Calculated properties

compound  symmetry  case  functional  result  measured
Y2O2(O2)  C2/m  compare: mixture  RPBE  volume in RPBE 13.50 Å³ per atom; formation energy in RPBE -2.781 eV per atom  Y2O2(O2) (P21/c): volume 17.16 Å³/atom (diffraction)
zinc aluminum oxide (ZnAl10O16)  #160  (0001) surface plane  r2SCAN  surface energy 1.26 J/m2  -
B82-Zr2Al  -  (10-13) surface plane  r2SCAN+rVV10  surface energy 2.13 J/m2  -
yttrium indium nitride (Y2InN)  #63  neutral In vacancy defect  r2SCAN  change of the net moment by a vacancy -0.35 μB  -
ordered Hg0.25Cd0.75O  #31  -  HSEsol  formation energy -0.82 eV/atom  -
Lu2ScNi9 intermetallic  #160  -  r2SCAN  formation energy -0.41 eV/atom  -
strontium ruthenium oxide (Sr2Ru3O10)  #12  (11-2) surface plane  r2SCAN+rVV10  surface energy 0.91 J/m2  -
GdRuIn5  P4/mmm  -  r2SCAN+rVV10  volume 22.7 Å³/atom  -